monoclinic LaTaO4 by r2SCAN → K0 140 GPa
cubic K3TeF [#221] by r2SCAN → net spin moment 0.00 μB per atom
trigonal Hf2N2S [#164] by r2SCAN+rVV10 → formation energy -2.04 eV/atom
trigonal lithium barium silver sulfide LiBaAgS2 [#156] by a fit to the RPA's screening (on r2SCAN's bands) → inverse screening length 1.25 Å⁻¹
orthorhombic holmium copper sulfide HoCuS2 [#62] by r2SCAN+rVV10 (remark: 4f moments left out) → net spin moment 0.00 μB per atom
tetragonal hafnium silicide Hf2Si [#140] by PBEsol → formation energy -0.80 eV/atom [experiment: formation enthalpy = -190 kJ/mol (298 K)]
hexagonal Li3ZrB4H [#187] by r2SCAN → net spin moment 0.00 μB per atom
tetragonal sodium palladium hydride NaPdH2 [#123] by PET-MAD, harmonic (on a structure that the potential relaxed and DFT didn't) → lowest zone-center optical phonon frequency (MLIP, imaginary shown as negative) 174 cm-1, ML-potential frequency of the top Gamma-point phonon excluding the LO shift 1422 cm-1, lowest phonon frequency at cell-doubling wavevectors from a machine-learning potential (negative if imaginary) -22 cm-1, MLIP minimum phonon frequency ω_min (negative if imaginary, otherwise 0) -22 cm-1, highest phonon frequency from a machine-learned interatomic potential 1569 cm-1
cubic MgTiRhIr intermetallic [#216] by r2SCAN → logarithmic average phonon frequency ω_log in r2SCAN 17.3 meV, λep⟨(ħω)²⟩ with the r²SCAN functional 14 meV²
monoclinic silver magnesium fluoride AgMgF5 [#15] by r2SCAN → calculated Kane energy at the minimum direct band gap 0.04 eV
orthorhombic rhodium antimonide Rh2Sb [#62], element: Sb by r2SCAN, harmonic → 1D u_rms(Sb) at 298 K (r2SCAN) 0.074 Å
hexagonal Ba5Ga5Pb intermetallic [#187] by PBEsol with the coupling to phonons → electronic heat capacity coefficient γel 12.19 mJ/(mol K²)
Cu6P2Se [I4/mmm] by PBEsol, at 300 K with vibrations → mean atomic volume at T = 300 K from the PBEsol functional with lattice vibrations 14.28 Å3/atom
tetragonal thallium tin telluride Tl4SnTe3 [#140] by r2SCAN+rVV10 → net spin moment 0.00 μB per atom
Sr2HgWO6 [C2/m] by r2SCAN → maximum eigenvalue of the hole effective-mass tensor 29.2 m_0, energy separation between the highest and second-highest valence bands at the VBM k-point 0.40 eV, minimum CB to CB+1 separation ΔE_min around the CBM 1.21 eV, smallest energy separation to the next band among states near the valence band maximum 0.25 eV
rhombohedral LaSI [#166] by HSE06+D3 → V/N 33.3 Å3/atom
L12 ScAl3 [#221] by r2SCAN → frequency of the highest optical mode at q = 0 neglecting LO–TO splitting 347 cm-1, wavenumber of the softest optical phonon 247 cm-1, RMS phonon frequency 252 cm-1
Li9Zn2Si4 [R3m] by r2SCAN+rVV10 → ρ_calc 2.28 g/cm³, cohesive energy of the solid 2.75 eV/atom, DOS(EF) 0.149 per eV per atom
monoclinic cesium copper titanium sulfide Cs3CuTiS4 [#13], temperature: 300 by Boltzmann equation in PET-OMAD, on a structure that the potential relaxed and DFT didn't → average lattice thermal conductivity at 300 K from the Boltzmann transport equation with a machine-learned potential 0.31 W m-1 K-1, MLIP-BTE lattice thermal conductivity κL in the best-conducting direction at 300 K 0.53 W m-1 K-1, smallest eigenvalue of κ_lat (ML potential, phonon BTE, T = 300 K) 0.17 W m-1 K-1, κL,max/κL,min at 300 K (MLIP, BTE) 3.12, mean phonon thermal conductivity κph at 300 K for isotopically pure material (Boltzmann transport, machine-learned force field) 0.32 W m-1 K-1, average phonon broadening relative to mode frequency at 300 K from the BTE with a machine-learning force field 7.7 %
orthorhombic tantalum oxide Ta2O5 [#65] by r2SCAN → V/N 13.8 Å3/atom [experiment: Ta2O5 (Pmmm): volume = 12.73 Å³/atom (diffraction)]
hexagonal cadmium thallium antimonide CdTlSb [#194] by r2SCAN+rVV10 → V/N 30.0 Å3/atom [experiment: CdTlSb (Pnma): volume = 28.34 Å³/atom (diffraction)]
Nd3GaO6 [Cmc21] by r2SCAN → highest piezoelectric coupling k² for thickness-longitudinal vibration 0.2 %, highest longitudinal piezoelectric charge constant 2.7 pC/N, piezoelectric coefficient e33 along the direction of its maximum 0.21 C m⁻², maximum e31,f 0.38 C m⁻², maximum piezoelectric voltage constant g33 20.5 mV m/N, maximum energy harvesting figure of merit e31,f²/ε 1.1 GPa
La2MoO6 [I-42m] by r2SCAN → formation energy -3.10 eV/atom
cubic LiTiPd2 intermetallic [#225] by PBEsol → ρ_calc 7.90 g/cm³, DOS(EF) 0.87 per eV per atom